* PbBrCl in Pnma: rev-vdW-DF2 E_f -1.15 eV per atom
* SrSnO3 in Imma: a calculation of effective masses (r²SCAN on HSE06's structure, without spin-orbit coupling) lowest hole effective mass in any crystal direction 1.39 m_0, m_h* along the heaviest direction 2.90 m_0, splitting between the top two valence bands at the VBM 0.54 eV, smallest vertical gap to the next band up among states near the conduction band edge 3.74 eV, smallest separation ΔE_min to the next band for near-edge hole states 0.15 eV, energy separation between the CBM and the opposite-spin conduction band edge 0.00 eV
* BaB2O4 in P21/c: DFT (r2SCAN) volume 14.1 Å³/atom [observed: BaB2O4 (R3c): volume = 13.72 Å³/atom (298 K, diffraction)]
* RuP2 in Pnnm, temperature: 300, grain: 50: Boltzmann equation in PET-MAD, on a structure that the potential relaxed and DFT didn't mean LTC at 300 K (phonon Boltzmann equation, machine-learned force field) 22.67 W/(m K), phonon thermal conductivity in the direction of highest conductivity at 300 K from Boltzmann transport calculations with an ML potential 24.26 W/(m K), κ_L along the lowest-κ direction at 300 K (MLIP, BTE) 20.9 W/(m K), highest-to-lowest directional ratio of lattice thermal conductivity κ_l at 300 K obtained by solving the BTE with a machine learning potential (MLP) 1.16, isotropic average of κ_l at 300 K in the absence of isotopic disorder (MLFF-based Boltzmann transport calculation) 24.01 W/(m K), average phonon linewidth-to-frequency ratio at 300 K from the Boltzmann transport equation with a machine-learned interatomic potential 0.6 %